According to vdW-DF-cx, the (110) surface of Sc2InN3 [I4/mmm, no. 139] (thickness t = 6.7 Å) (remark: doubtful: it includes the strain energy of another functional's geometry) has a surface energy of 1.27 J/m².
According to BLYP, the (100) surface of beta-copper(I) gallium oxide (thickness t = 5.3 Å) has an ionization energy of 4.58 eV.
According to PBE, a neutral vacant Ga site (VGa) (site 2 of 2) in InGaAs2 [R3m, no. 160] (pure-element reservoirs, 32-atom supercell) (remark: doubtful) has a formation energy of 3.02 eV.
According to PBE, Y substituting for Hf (next to 6 Si and 4 Ta) in HfTaSi [Amm2] (25% Y) has a lattice constant a of 4.515 Å, a lattice constant b of 3.536 Å, a lattice constant c of 13.58 Å, a mean distance from the doped site to its 10 nearest neighbours of 2.955 Å and a change in volume per atom of 2.766 %.
When PbS (Fm-3m) is measured, the band gap is 0.4 eV (galena). At the r2SCAN level, rock-salt lead monosulfide shows a calculated band gap of 0.43 eV.
According to PBEsol, the (11-20) surface of CdZnO2 [R3m, no. 160] (thickness t = 10.1 Å) has a mean distance to the nearest neighbour of 1.980 Å, a distance between the film's outermost nuclei of 8.934 Å and a shortest distance between two atoms of 1.859 Å.
According to LDA, the (11-20) surface of InGaPSb [R3m, no. 160] (thickness t = 6.4 Å) (remark: doubtful: it includes the strain energy of another functional's geometry) has a surface energy of 0.73 J/m².
Experiment gives CrSi (P213) a volume of 12.33 Å³/atom (diffraction). According to MACE-MPA-0 (machine-learned potential), CrSi (chromium monosilicide) [P213, no. 198] has a volume of 12.5 Å³ per atom.